First-principles data

Task: estimate the HISS result for Ga2NAs (P3m1) (+1% biaxial strain in the (0001) plane).
Answer: mean atomic volume 17 Å³/atom

Q: What does hybrid DFT (HSE06) give for WAl3 (Pm-3m) (on the lattice of TiAl3)?
A: The calculated band gap is 0.0 eV.

Task: estimate the DFT (PBEsol) result for K2CdSiO4 (I-4).
Answer: E_form -2.1 eV/atom

Task: estimate the DFT (PBEsol) result for BaLaCu2Ge2 (P-3m1).
Answer: basal-plane ρλ 16.21 10⁻¹⁶ Ω m², out-of-plane (c-axis) ρλ product 84.60 10⁻¹⁶ Ω m², Voigt-Reuss-Hill Poisson ratio ν_VRH 0.305, polycrystalline P-wave velocity 3.997 km s⁻¹, transverse elastic wave velocity in the polycrystal 2.117 km s⁻¹ and Debye temperature ΘD from the average sound velocity 247.1 K

Task: estimate the DFT (PBEsol) result for TaWRu3 (Cmcm) (remark: without LO-TO splitting).
Answer: highest Γ-point phonon frequency 249 cm^-1

Task: estimate the DFT (r2SCAN) result for MgB2GeO6 (R-3).
Answer: directionally averaged hole effective mass (harmonic mean) 1.445 m0

Q: What does LAK give for In4Al3As2Sb5 (R3m) (remark: doubtful: the gap is so narrow that the bands may be crossed or inverted)?
A: The calculated lowest direct band-gap energy E_dir is 0.046 eV.

Task: estimate the DFT (PBEsol) result for LaScPt2Zn (I-4m2) (+1.5% biaxial strain in the (001) plane).
Answer: mean atomic volume 21 Å³/atom

Task: estimate the DFT (PBEsol) result for Bi2VSbO8 (I-4) (at 10 GPa) (remark: without LO-TO splitting).
Answer: highest Γ-point phonon frequency 790 cm^-1

Task: estimate the DFT (r2SCAN) result for Ta2Se3 (P2_1/m) (+2.4% biaxial strain in the (100) plane).
Answer: mean atomic volume 21 Å³/atom

Q: What does hybrid DFT (HSE06) give for Zr6Cr3Ir2Pt (Cmmm) (remark: doubtful)?
A: The E_form is -0.4 eV/atom.

Task: estimate the DFT (PBEsol) result for CoNiW2P4 (P-3m1) (remark: without LO-TO splitting).
Answer: highest Γ-point phonon frequency 401 cm^-1

Task: estimate the MACE-MPA-0 (machine-learned potential) result for YTi3Al8 (R3m).
Answer: mean atomic volume 17 Å³/atom

Task: estimate the DFT (r2SCAN) result for Ba2MgS3 (Immm).
Answer: mean atomic volume 28 Å³/atom

Q: What does hybrid DFT (HSE06) give for Rb2HfCl2I4 (C2/m)?
A: The E_form is -1.7 eV/atom.

Task: estimate the DFT (r2SCAN) result for YAlO3 (Pnma) (+2.4% uniaxial strain along [100], other dimensions held).
Answer: lowest optical phonon frequency at Γ (imaginary shown as negative) 127.4 cm^-1, mean electronic dielectric constant ε∞ 3.833 and directionally averaged long-wavelength refractive index 1.958
Measurements on unstrained YAlO3 (Pnma) find a refractive index of 1.97 (mean index). Measurements on unstrained YAlO3 (orthorhombic distorted perovskite (Pbnm), Pnma) find an electronic permittivity of 3.7 (single crystal, along c, 300 K, spectroscopic ellipsometry).

Q: What does r2SCAN+D3(BJ) give for In3GaSe2S2 (R3m) (+1.5% uniaxial strain along [11-20])?
A: The lattice parameter a is 3.877 Å, the lattice parameter c is 49.01 Å, the mass density is 4.920 g cm⁻³, the avg. NN distance rNN is 2.537 Å, the shortest bond length from In to its first coordination sphere is 2.522 Å and the largest In–ligand distance in the first coordination shell is 2.785 Å.

Q: What does SevenNet-l3i5 (machine-learned potential) give for Cd2Al2SiGeN6 (P1)?
A: The Voigt–Reuss–Hill shear modulus is 83.08 GPa, the Hill-averaged Young's modulus is 214.0 GPa, the maximum zone-centre vibrational frequency of the computational cell is 829.9 cm^-1, the CdAlSiN3–CdAlGeN3 mixing energy (P21 endmembers as reference) is 2.490 meV per atom, the Voigt-Reuss-Hill Poisson ratio ν_VRH is 0.288 and the polycrystalline P-wave velocity is 7.237 km s⁻¹.

Task: estimate the hybrid DFT (HSE06) result for Ta2Pt3 (I4/mmm) (remark: without LO-TO splitting).
Answer: highest Γ-point phonon frequency 197 cm^-1

Task: estimate the DFT (r2SCAN) result for ScBiSbInO6 (R3) (at 2 GPa).
Answer: lowest optical phonon frequency at Γ (imaginary shown as negative) 77.50 cm^-1, mean electronic dielectric constant ε∞ 4.865, directionally averaged long-wavelength refractive index 2.206 and signed birefringence (nε − nω) -0.096

Q: What does PET-MAD-S 1.6 (machine-learned potential) give for MgAg2SiSe4 (Pmn2_1)?
A: The mean atomic volume is 25 Å³/atom.

Task: estimate the DFT (r2SCAN) result for YNi4Ga (Cmmm).
Answer: mean atomic volume 14 Å³/atom

Q: What does DFT (r2SCAN) give for RbSnS2F (P2_1/m)?
A: The mass density is 3.882 g cm⁻³, the avg. NN distance rNN is 2.377 Å, the lattice parameter a is 7.923 Å, the b lattice parameter is 3.717 Å, the lattice parameter c is 8.684 Å and the cell angle beta (conventional cell) is 106.0 degrees.

Task: estimate the r2SCAN+rVV10 result for PbSi7C8 (P-4m2).
Answer: average electron effective mass 0.33 m0